Compound; Space group; System; experiment; Functional; Remark; Result
As₂Se₃; C2/m, No. 12; niobium incorporated on the arsenic sublattice (3-fold site), 1 of 12 replaced; -; OFR2; doubtful: the moment doesn't fit the electron count, so bands are partly filled on this k-mesh; "net spin moment of the cell 0.500 μB; largest spin moment on one atom 0.458 μB"
Ta2Mo2S3Se5; P3m1; neutral Ta-on-Mo antisite (site 2 of 2), 36-atom cell; -; r²SCAN+rVV10; -; density of states within about 0.4 eV of the Fermi level 0.449 states/eV per atom
LaAg₅F₈; I4̄m2, No. 119; -; -; r²SCAN+SOC; doubtful: it includes the strain energy of another functional's geometry; formation energy -2.1 eV/atom
CuCo₂As₂O₈(001); P1̄, No. 2; t_film = 18.7 Å; -; HISS; -; largest spin moment on one atom 2.700 μB
Ba₂CoSi₂O₇; C2/c, No. 15; nitrogen incorporated on the oxygen sublattice (site 2 of 4), 1 of 28 replaced; -; r²SCAN+rVV10; -; calculated gap between filled and empty levels 0.635 eV
Sr3Ca3As4P2; P-62m; neutral P vacancy, 36-atom cell, from the pure elements; -; r2SCAN meta-GGA; -; formation energy 2.2 eV
Ba₂Cu₆P₃; P6̄2m, No. 189; -; -; HSE06 hybrid DFT; -; calculated band gap 0.0 eV
PrSF; P4/nmm, No. 129; -; a = 3.94 Å (PbFCl type, X-ray powder diffraction), density 5.9 g/cm³ (tetragonal PbFCl type, X-ray density); DFT (PBEsol); -; "lattice constant a 3.882 Å; lattice constant c 6.893 Å; density 6.137 g/cm³; mean distance to the nearest neighbour 2.628 Å; shortest distance between two atoms 2.511 Å"
WMo4S10; Cm; sheet, 1 layer; Mo0.8W0.2S2 (alloy, P63/mmc): optical gap 1.82 eV (monolayer, PL emission energy, photoluminescence); BEEF-vdW; -; calculated smallest direct gap 1.702 eV
RuNiSi; -; (001) thin film, around 10 Å in thickness, indices relative to the ordered structure's axes, outermost Ni exchanged for Ir; -; HSE06 hybrid DFT; -; density of states within about 0.2 eV of the Fermi level 0.532 states/eV per atom
Ti₂W(010); P2₁/m, No. 11; t_film = 11.2 Å; -; r2SCAN meta-GGA; -; density of states within about 0.2 eV of the Fermi level 1.215 states/eV per atom
clausthalite (PbSe); -; molybdenum incorporated on the lead sublattice, 1 of 16 replaced; -; r2SCAN meta-GGA; doubtful: the moment doesn't fit the electron count, so bands are partly filled on this k-mesh; "net spin moment of the cell 3 μB; largest spin moment on one atom 2.366 μB"
B2 VRu; Pm3̄m, No. 221; platinum incorporated on the vanadium sublattice, 1 of 16 replaced; -; r²SCAN-L; -; density of states within about 0.4 eV of the Fermi level 1.232 states/eV per atom
MnP-type PtSi; -; -; -; HSEsol; -; density of states within about 0.4 eV of the Fermi level 0.180 states/eV per atom
Ag₂WO₄; Pnnm, No. 58; -; -; r2SCAN meta-GGA; -; "lattice constant a 6.174 Å; lattice constant b 10.13 Å; lattice constant c 12.11 Å"
SrCa2Au; P4mm; (110) surface, 10.6 Å film; -; DFT-LDA; -; work function 1.9 eV
WMo₄Se₁₀; Cm, No. 8; -; -; DFT-LDA; doubtful: it includes the strain energy of another functional's geometry; formation energy -0.6 eV/atom
Ca₃Ag₆Sn₅Si; Fmm2, No. 42; -; -; HSE06 hybrid DFT; -; volume 24 Å³/atom
Mg₅Ga₂(001); C2/c, No. 15; t_film = 6.8 Å; -; HSE06 hybrid DFT; -; work function 3.8 eV
face-centered cubic Co; -; -; Co (cubic close-packed (fcc), nanocrystalline, Fm-3m): ordered moment 1.8 μB (film, 21.6 nm, for Co, 300 K, SQUID magnetometry); PBEsol+SOC; -; "density of states within about 0.4 eV of the Fermi level 1.164 states/eV per atom; largest spin moment on one atom 1.631 μB; largest orbital moment on one atom, in size 0.073 μB"
Sn₅Ge₉; Cm, No. 8; -; -; HISS; -; density of states within about 0.4 eV of the Fermi level 0.037 states/eV per atom
CoPt; -; (001) thin film, ~7 Å thick; -; r2SCAN meta-GGA; -; "density of states within about 0.2 eV of the Fermi level 0.988 states/eV per atom; spin polarisation near the Fermi level -67.55 %; largest spin moment on one atom 2.076 μB"
Sn₃Ge₂Si(100); I4̄m2, No. 119; 6.5 Å film with H-terminated surfaces; -; HSE06 hybrid DFT; -; electron affinity 3.2 eV
Ca₂Pt₃NiGe₄; P4̄m2, No. 115; neutral antisite nickel on the platinum sublattice (5-fold site), pure-element reservoirs, 30-atom supercell; -; HSE06 hybrid DFT; doubtful: it includes the strain energy of another functional's geometry; formation energy 0.9 eV